Formula & Space group & Case & Theory & Remark & Result & experiment \\
\hline
MgCo₆Ge₃Si₃ & P6̄m2 & -1.2% biaxial strain in the (0001) plane & GGA-PBEsol & - & D(E) averaged from about 0.4 eV below to about 0.4 eV above EF 0.542 states/eV per atom & - \\
ordered Ga₀.₅Al₀.₅N & R3m & R3m order with 25% unlike pairs & GGA-PBE & - & computed band gap Eg 2.41 eV & - \\
niobium tungsten molybdenum selenide NbW₂MoSe₈ & Pmm2 & +1.5% uniaxial strain along [001] & GFN1-xTB (tight binding) & - & volume per atom 18.9 Å3/atom & - \\
ordered Cd₀.₅Zn₀.₅O & P3m1 & -1.5% biaxial strain in the (0001) plane & GGA-PBEsol & - & E(ε) − E(0) 2.961 meV/atom; average in-plane stress (σxx + σyy)/2 (tensile > 0) -2.141 GPa & - \\
intermetallic RhCoAl₂ & P4/mmm & - & MACE-MPA-0 (machine-learned potential) & without LO-TO splitting & maximum zone-center phonon frequency (no LO-TO splitting) 367 cm^-1 & - \\
HfSnS₂Se₂ & Cm & +0.8% biaxial strain in the (001) plane & B3LYP & - & computed band gap Eg 1.02 eV & - \\
barium lead phosphide BaPbP & P6̄m2 & - & GGA-PBEsol & - & D(E) averaged from about 0.2 eV below to about 0.2 eV above EF 0.379 states/eV per atom; average vF 6.074 10⁵ m/s; G_Hill 9.37 GPa; Young's modulus (Voigt–Reuss–Hill average) 26.09 GPa; elastic stiffness coefficient c11 68.65 GPa; elastic stiffness coefficient c12 64.20 GPa & - \\
CdSiCS & P3m1 & - & r²SCAN & - & computed band gap Eg 0.00 eV & - \\
H₂Cd₂SiO₅ & Imm2 & - & HSE06@PBE & - & computed min. direct gap 4.119 eV & - \\
potassium indium fluoride KInF₄ & I4̄m2 & - & SCAN & - & volume per atom 16.4 Å3/atom & - \\
magnesium aluminum tantalum oxide Mg₂AlTaO₆ & Fm3̄m & - & MACE-MPA-0 (machine-learned potential) & - & minimum optical phonon frequency ω_min at the Γ point (imaginary modes negative) -300.1 cm^-1 & - \\
Nb₄AlC₃ MAX phase & - & - & DFT-LDA & - & D(E) averaged from about 0.4 eV below to about 0.4 eV above EF 0.296 states/eV per atom & - \\
Sr2TiNbO6 & P4/mmm & - & GGA-PBEsol & doubtful: it includes the strain energy of another functional's geometry & formation enthalpy -3.10 eV atom⁻¹ & - \\
ScInN2 & P3m1 & - & PET-OMAD-S+D3(BJ) (machine-learned potential) & - & compression modulus 144 GPa & - \\
intermetallic Be₁₂V & I4/mmm & +0.5% biaxial strain in the (001) plane & GGA-PBEsol & - & volume per atom 8.4 Å3/atom & - \\
YAlO3 & R-3c & - & optB88-vdW & - & volume per atom 10.4 Å3/atom & YAlO3 (P63/mmc): volume = 12.34 Å³/atom (diffraction) \\
KNaTa2O6 & P4/mmm & - & SevenNet-l3i5+D3(BJ) (machine-learned potential) & - & formation enthalpy -2.71 eV atom⁻¹ & - \\
HfTiCSi & R3m & +4.5% biaxial strain in the (0001) plane & CHGNet 0.3.0 (machine-learned potential) & - & volume per atom 15.1 Å3/atom & - \\
body-centered cubic Al & - & - & r2SCAN+D3(BJ) & - & volume per atom 15.8 Å3/atom & Al (Fm-3m): volume = 16.60 Å³/atom (diffraction) \\
titanium selenide Ti₃Se₄ & C2/m & - & r²SCAN & - & D(E) averaged from about 0.2 eV below to about 0.2 eV above EF 0.568 states/eV per atom; spin polarization near EF 45.67 %; maximum site-projected spin moment 1.175 Bohr magnetons & - \\
cobalt zirconium oxide Co₂ZrO₅ & Cmcm & - & PBE+U & - & lattice parameter a 3.697 angstrom; unit-cell edge length b 10.17 angstrom; lattice constant c 10.52 angstrom & - \\
CeZn5 & P6/mmm & +2.4% biaxial strain in the (11-20) plane, other dimensions held & GGA-PBE & doubtful: the pseudopotential, basis or grid may have caused an error & D(E) averaged from about 0.2 eV below to about 0.2 eV above EF 0.370 states/eV per atom; spin polarization near EF 7.13 %; maximum site-projected spin moment 1.021 Bohr magnetons & - \\
WMoO6 & Pmma & - & MACE-MPA-0 (machine-learned potential) & without LO-TO splitting & maximum zone-center phonon frequency (no LO-TO splitting) 960 cm^-1 & - \\
ordered MgSe₀.₂₅Te₀.₇₅ & P3m1 & +1% biaxial strain in the (0001) plane, other dimensions held & GGA-PBE & - & E(ε) − E(0) 1.606 meV/atom; average in-plane stress (σxx + σyy)/2 (tensile > 0) 0.800 GPa & - \\
ordered Ge₀.₅Si₂.₅N₄ & F4̄3m & - & r²SCAN & - & computed band gap Eg 4.09 eV & - \\
Sr2NiWO6 & P4/mcc & - & SCAN & not the ground state & net spin moment 0.20 Bohr magnetons per atom & - \\
Co8GeSi7 & Pm & - & GGA-PBE & - & mass density 6.482 g/cm³; mean NN distance 2.289 angstrom; lattice parameter a 5.357 angstrom; unit-cell edge length b 2.943 angstrom; lattice constant c 12.04 angstrom; conventional unit cell angle β 90.08 degrees & - \\
tin nitride Sn₃N₄ & P31c & - & GGA-PBEsol & - & me* 0.10 m_0 & - \\
ordered GaP₀.₂₅As₀.₇₅ & P3m1 & - & GFN1-xTB (tight binding) & - & volume per atom 23.6 Å3/atom & - \\
Al4Te2SeS & P3m1 & - & SevenNet-l3i5+D3(BJ) (machine-learned potential) & - & elastic stiffness coefficient c44 5.39 GPa; VRH Poisson's ratio 0.320 & - \\
ordered InSe₀.₅S₀.₅ & - & two-dimensional structure, -1.5% biaxial strain in its plane & GGA-PBEsol & - & computed band gap Eg 2.00 eV & - \\
yavapaiite-type BaMoP₂O₈ & - & -0.8% biaxial strain in the (001) plane & PET-OMat-S (machine-learned potential) & - & volume per atom 14.8 Å3/atom & unstrained BaMoP2O8 (C2/m): volume = 14.06 Å³/atom (diffraction) \\